First-principles data

crystal & space group & system & method & remark & volume per atom [Å^3/atom] & observed \\
\hline
Ge₆SSeTe₄ & No. 8 & - & DFT (LDA) & - & 27.1 & - \\
tetragonal LaNiSi & I4$_1$md & - & DFT-r2SCAN & - & 20.4 & - \\
trigonal BiAs$_5$Se$_6$Te$_3$ & P3m1 & - & HSE06+D3 & - & 25.2 & - \\
tetragonal Ta$_6$WMo & I4/mmm & biaxially strained by +1% in the (110) plane & EAM (force field) & - & 17.5 & - \\
Hf3NiC & Cmcm & - & DFT-PBEsol & - & 15.7 & - \\
trigonal Cr$_6$SnSi & P$\bar{3}$ & - & DFT-r2SCAN & - & 12.4 & - \\
tetragonal Ti$_4$FeRh & P4/mmm & -1.5% [110] uniaxial strain & DFT-r2SCAN & - & 14.6 & - \\
AuSb2 & Fm-3m & - & r²SCAN+D4 & - & 26.3 & volume = 24.57 Å³/atom (diffraction) \\
Ca3PClBr2 & P4/mmm & - & optB88-vdW & - & 27.9 & - \\
Y3FeAl5 & P-62m & - & DFT-HSE06 & not the ground state; doubtful & 20.6 & - \\
orthorhombic Ag$_3$AsS$_4$ & Pmn2$_1$ & at a pressure of 1 GPa & DFT-r2SCAN & - & 21.8 & Ag3AsS4 (Pmn21) at ambient pressure: volume = 22.33 Å³/atom (diffraction) \\
rhombohedral In$_3$VO$_7$ & R3m & biaxially strained by +1% in the (0001) plane & PET-MAD-S 1.6+D3(BJ) (machine-learned potential) & - & 14.7 & - \\
orthorhombic Ni$_2$Rh$_2$Al$_5$Si$_3$ & Fmm2 & - & DFT-PBEsol & - & 14.8 & - \\
triclinic Sr$_6$FeCoC$_8$ & P$\bar{1}$ & - & PET-OMat-S (machine-learned potential) & - & 18.3 & - \\
Ca2MgPd4Al3 & P-4m2 & - & DFT-r2SCAN & - & 19.4 & - \\
SrO & P63/mmc & - & DFT-r2SCAN & - & 17.0 & SrO (Fm-3m): volume = 17.19 Å³/atom (298 K, diffraction) \\
monoclinic Ga$_2$Sc$_3$N$_5$ & C2/m & biaxially strained by +1% in the (010) plane & DFT-PBEsol & - & 10.7 & - \\
rhombohedral SiNH$_6$F & R3m & - & rev-vdW-DF2 & - & 10.2 & - \\
MoPd8 & I4/mmm & +0.75% biaxial strain in the (001) plane & GFN1-xTB (tight binding) & - & 16.1 & - \\
tetragonal Ta$_4$Pd & I4/m & - & SevenNet-0 (machine-learned potential) & doubtful: it relaxed to a cell whose proportions differ from the given one's by over 8% & 17.9 & - \\
monoclinic Ir$_2$Ga$_5$ & C2/c & -3% [010] uniaxial strain & DFT-HSE06 & - & 15.9 & - \\
orthorhombic HfRhSn & Pnma & - & DFT-PBEsol & - & 18.7 & - \\
Ag3TlGa2Se6 & I-4 & - & DFT-r2SCAN & - & 26.3 & - \\
ilmenite NiTiO$_3$ & - & at a pressure of 4 GPa & rigid-ion Morse (force field) & - & 10.2 & NiTiO3 (R-3) at ambient pressure: volume = 10.08 Å³/atom (diffraction) \\
rhombohedral B$_7$N$_2$P$_3$As$_2$ & R3m & - & DFT-r2SCAN & - & 10.7 & - \\
Hf2InN & R-3m & - & DFT-r2SCAN & - & 16.7 & - \\
rhombohedral Al$_6$GaP$_4$As$_3$ & R3m & biaxially strained by -1.6% in the (0001) plane & DFT-r2SCAN & - & 20.9 & - \\
tetragonal ScNi$_2$Si$_3$ & I4/mmm & +1% [100] uniaxial strain & DFT-r2SCAN & - & 14.1 & - \\
MgMnRhPt & F-43m & - & HSEsol & - & 14.5 & - \\
trigonal YbCl$_2$ & P$\bar{3}$m1 & - & MACE-MPA-0+D3(BJ) (machine-learned potential) & - & 25.9 & YbCl2 (Pbca): volume = 25.61 Å³/atom (diffraction) \\
monoclinic CaSeO$_3$ & P2$_1$/c & - & DFT-r2SCAN & - & 14.2 & - \\
Co3PdNi2 & P2/m & - & EAM (force field) & - & 11.8 & - \\